DFT results

## ordered CaZr₀.₈₇₅Ti₀.₁₂₅F₆ (Fm3̄m, #225)
PBE0 results
volumetric mass density: 2.58 g/cm³

## Ir₂U₃Si₄ (P6̄2m, #189)
r2SCAN results
mean atomic volume: 19.2 Å³ per atom

## TbPtGe (Imm2)
PBE results
mean atomic volume: 19.9 Å³ per atom
measured: TbPtGe (Pnma): volume 18.98 Å³/atom (diffraction)

## ordered Sr₀.₅Ca₀.₅MnO₃ (P2₁/m, #11)
r2SCAN+U results
mean atomic volume: 10.7 Å³ per atom

## Bi₃AuGd₄ (Pm3̄m, #221)
r2SCAN results
formation enthalpy: -0.92 eV atom⁻¹

## Bi₂NdO₄Br (P4/mmm, #123)
r2SCAN results
volumetric mass density: 8.06 g/cm³
signed distance to the hull of all other phases (positive above): -75 meV atom⁻¹

## FeBaF₆ (C2/m, #12)
r2SCAN+U results
mean atomic volume: 14.0 Å³ per atom

## VKS₂ (R3̄m, #166)
r2SCAN results
remark: the magnetic order is undecided
largest atomic magnetic moment: 1.78 μB
volume magnetization μ0M: 0.28 T
energetic preference for ferromagnetism over the lowest-lying alternative ordering: 0.0 meV per magnetic atom

## ReMnCl₆ (R3, #146)
r2SCAN+U results
total magnetic moment per atom: 0.00 Bohr magnetons per atom

## KNO₂ (Cm, #8)
HSE06 results
theoretical energy gap: 4.54 eV

## GdNa₅O₄ (Pmmn, #59)
r2SCAN results
remark: the magnetic order is undecided
total magnetic moment per atom: 0.70 Bohr magnetons per atom

## ScCuAl (Cmcm)
r2SCAN results
bulk modulus B0: 106 GPa

## FeKCl₄ (I4₁/a, #88)
r2SCAN+rVV10 results
total magnetic moment per atom: 0.00 Bohr magnetons per atom

## Fe₅Ti (F4̄3m, #216)
r2SCAN results
total magnetic moment per atom: 1.93 Bohr magnetons per atom

## Pm₂CaO₄ (Pbam, #55)
r2SCAN results
mean atomic volume: 14.8 Å³ per atom

## AgFeF5 (C2/m)
r2SCAN+U results
total magnetic moment per atom: 0.00 Bohr magnetons per atom